First-principles data

formula  symmetry  case  method  remark  result  lab value
rhombohedral RuNi  R3̄m  -  LDA  -  average volume per atom 11.8 Å3/atom  -
hexagonal ReB₂  -  -  PBEsol  -  cell length a 2.892 Å; c lattice constant 7.449 Å; mass density 12.79 g/cm^3; avg. NN distance r_NN 1.952 Å; shortest Re nearest-neighbour distance 2.222 Å; longest Re bond length in the first coordination shell 2.246 Å  a = 2.9, c = 7.478 Å (hexagonal, powder), density = 12.68 g/cm³ (hexagonal, theoretical density from lattice)
body-centered cubic Ta  -  +1% biaxial strain in the (001) plane  PBEsol  doubtful  e-ph resistivity at 300 K (I ∥ ab) 13.20 micro-ohm cm; dimensionless electron–phonon coupling λ_el-ph 0.958  unstrained Ta (Im-3m): resistivity = 13.1 μΩ cm (polycrystal, 293 K, handbook value), electron–phonon coupling constant = 0.69 (empirical, from tunnelling or Tc measurements)
Mo2NbCN2  P3m1  on the lattice of Ta2NbCN2  optB86b-vdW  -  average DOS within approximately ±0.2 eV of the Fermi level 0.346 states/eV per atom  -
C15 CaIr₂  Fd3̄m  -  MS2  -  theoretical band gap 0.00 eV  band gap = 0 eV (a metal, no gap)
half-Heusler MgNiSb  F-43m  -  PBEsol  -  average DOS within approximately ±0.4 eV of the Fermi level 0.504 states/eV per atom; isotropic shear modulus μ (Hill approximation) 45.53 GPa; E_VRH 117.5 GPa; stiffness matrix element C11 155.8 GPa; stiffness matrix element C12 61.85 GPa; stiffness matrix element C44 44.58 GPa  -
cubic ordered Cs₀.₇₅Na₀.₂₅F  Pm3̄m  -  PBEsol  -  bulk modulus K 28 GPa  -
tetragonal SnAs  I4mm  -  PBEsol  -  average volume per atom 24.2 Å3/atom  -